First-principles data

Task: estimate the Stillinger-Weber (force field) result for ordered ZnS0.2Se0.8 (I-4m2, No. 119) (remark: without LO-TO splitting).
Answer: maximum zone-center phonon frequency (no LO-TO splitting) 434 cm⁻¹

Q: What does HSE06 give for awaruite (Ni3Fe) ((001) plane strained biaxially by +2.4%) (remark: without LO-TO splitting)?
A: The maximum zone-center phonon frequency (no LO-TO splitting) is 299 cm⁻¹.

Q: What does r2SCAN give for BaMg2Zn2 (Cmmm, No. 65) (remark: without LO-TO splitting)?
A: The maximum zone-center phonon frequency (no LO-TO splitting) is 211 cm⁻¹.

Task: estimate the r2SCAN result for Ba2CoAuN (P4/mmm) (at 3 GPa) (remark: without LO-TO splitting).
Answer: maximum zone-center phonon frequency (no LO-TO splitting) 811 cm⁻¹

Q: What does PBEsol give for BaSn2O3 (C2/c, No. 15) (sheared by +2.25% between the [001] and [010] axes) (remark: without LO-TO splitting)?
A: The maximum zone-center phonon frequency (no LO-TO splitting) is 597 cm⁻¹.

Q: What does SevenNet-0 (machine-learned potential) give for NbRh2Cu (P4/mmm) (remark: without LO-TO splitting)?
A: The maximum zone-center phonon frequency (no LO-TO splitting) is 181 cm⁻¹.

Task: estimate the PBEsol result for Hf2Au3Zn (P4mm, No. 99) (remark: without LO-TO splitting).
Answer: maximum zone-center phonon frequency (no LO-TO splitting) 163 cm⁻¹

As measured, WS2 (P63/mmc) has a highest zone-centre phonon of 438 cm⁻¹ (at 300 K, by infrared reflectance, on a pressed pellet).
Q: What does r²SCAN+D3(BJ) give for 2H-tungsten disulfide (remark: without LO-TO splitting)?
A: The maximum zone-center phonon frequency (no LO-TO splitting) is 444 cm⁻¹.